Within HSE06, Ga3PNSb in Cm is found to have a V/N of 19.5 Å³ per atom. Within r2SCAN, LaPdBi2 in P4/nmm is found to have a V/N of 27.6 Å³ per atom. Within PBEsol, Fr3Cs3H2F4 in C2/m is found to have a V/N of 28.5 Å³ per atom. Within r2SCAN, YScO4 in Cm (biaxial ε∥ = -1%, (010) plane) is found to have a V/N of 11.6 Å³ per atom. Within HISS, PbCdSnS3 in P3m1 (biaxial ε∥ = +0.75%, (0001) plane) is found to have a V/N of 23.7 Å³ per atom. LaZn2P2 in I4/mmm was studied in HSEsol, where its V/N equals 18.3 Å³ per atom. Within PBEsol, Sr4SeS3 in Pm-3m is found to have a V/N of 27.5 Å³ per atom. SrCu2Al9 in P6/mmm was studied in r2SCAN+rVV10, where its V/N equals 18.1 Å³ per atom. Hf2S in P-3m1 was studied in HSE12s, where its V/N equals 19.3 Å³ per atom. Sc2TiInN in P4/mmm was studied in r2SCAN, where its V/N equals 16.7 Å³ per atom. tetragonal BaO2 in I4/mmm (+1.5% uniaxial strain along [110]) was studied in PBEsol+D3(BJ), where its V/N equals 16.0 Å³ per atom. In experiments on unstrained BaO2 (I4/mmm), the volume is 16.33 Å³/atom (diffraction). Within PBEsol, TaVCu6Zn4 in I4/mmm is found to have a V/N of 12.6 Å³ per atom.